First-principles data

Q: What does OFR2 give for V₅Ge₃ [I4/mcm, #140]?
A: The net magnetization is 0.00 μ_B/atom.

Q: What does PET-OMATPES (a learned potential that was trained on r2SCAN), at its own relaxed structure and not DFT's give for rhombohedral B₄C?
A: The formation energy is -0.04 eV per atom.
In the lab, B4C (R-3m) shows a formation enthalpy of -71.58 kJ/mol (298 K).

Task: estimate the PBEsol result for α-Li₃N.
Answer: V/N 10.8 Å3/atom
Experimentally, it has a volume of 11.36 Å³/atom (diffraction).

Task: estimate the PBE0 result for SmNbO4 [C2/c] (remark: of the electrons alone, at long wavelengths).
Answer: optical refractive index 2.04 and double refraction 0.0984

Task: estimate the r2SCAN+D4 result for inverse spinel Fe₂NiO₄ [Imma, #74].
Answer: V/N 10.3 Å3/atom

Q: What does HSE06+D3 give for Pb4FeSb6S14 [P21/c] (remark: D3 may have made this false; near a switch in D3)?
A: The G_iso is 23.2 GPa, the isotropic modulus of elasticity E is 59.4 GPa, the isotropic Poisson ratio ν is 0.279, the stiffness matrix element C11 is 74.3 GPa, the stiffness matrix element C12 is 24.6 GPa and the stiffness matrix element C13 is 38.5 GPa.

Q: What does B3LYP give for C15 Al₂Yb?
A: The lattice parameter a is 8.030 Å.
When it is measured, a = 7.884 Å (powder XRD).

Q: What does revPBE give for VCuLiO₄ [Imma, #74] (remark: it relaxed far from the starting structure)?
A: The lattice parameter a is 5.564 Å, the lattice parameter b is 5.619 Å and the lattice parameter c is 11.448 Å.
In experiments on it, a = 5.652, b = 5.81, c = 8.75 Å (diffraction, on the paper's own axes).

Q: What does revTPSS give for zinc-blende InAs?
A: The K0 is 53 GPa.
As measured, it has a bulk modulus of 60 GPa (zincblende).

Task: estimate the rVV10 result for AgYbGe [P-62m, #189].
Answer: stiffness matrix element C33 89.2 GPa, stiffness matrix element C44 44.7 GPa and stiffness matrix element C66 26.5 GPa
Experiment gives it a C33 of 39.7 GPa (ZrNiAl type, single crystal, 4.2 K, ultrasonic phase comparison), a C44 of 34.4 GPa (hexagonal, single crystal, 4.2 K, zero field, ultrasonic phase comparison) and a C66 of 25 GPa (hexagonal, single crystal, 4.2 K, zero field, ultrasonic phase comparison).

Q: What does vdW-DF3-opt2 give for HgBa₂S₅ [Pnma, #62]?
A: The lattice parameter a is 12.161 Å, the lattice parameter b is 8.575 Å and the lattice parameter c is 8.309 Å.
Measurements on it find a = 12.19, b = 8.677, c = 8.371 Å (293 K, diffraction, on the paper's own axes).

Q: What does r2SCAN+rVV10 give for cubic SrF₂ [Fm-3m, #225]?
A: The G_iso is 36.1 GPa, the isotropic modulus of elasticity E is 93.8 GPa, the isotropic Poisson ratio ν is 0.298, the stiffness matrix element C11 is 131 GPa, the stiffness matrix element C12 is 50.8 GPa and the stiffness matrix element C13 is 50.8 GPa.
Experiment gives it a shear modulus of 34.6 GPa (fluorite, single crystal), a Young's modulus of 88 GPa (298 K), a Poisson's ratio of 0.29 (cubic, polycrystal, 293 K), a C11 of 123.5 GPa (fluorite, single crystal, 300 K, ultrasonic) and a C12 of 44.6 GPa (at room temperature, on a single crystal).

Q: What does r2SCAN give for β-FeNaO₂?
A: The calculated VBM–CBM gap is 2.65 eV.

Task: estimate the MS2 result for C15 ZrCo2 [Fd-3m].
Answer: lattice parameter a 6.918 Å
In the lab, it shows a = 6.95 Å.

Task: estimate the r2SCAN result for diamond cubic Si [Fd-3m].
Answer: K0 97 GPa
In experiments on it, the bulk modulus is 99.2 GPa.

Q: What does rev-vdW-DF2 give for Laves phase Bi₂Rb?
A: The longitudinal velocity of sound is 2.45 km/s, the S-wave velocity VS is 1.16 km/s and the Debye temp. is 117 K.
When it is measured, the Debye temperature is 127 K (single crystal, calorimetric, low-temperature specific heat).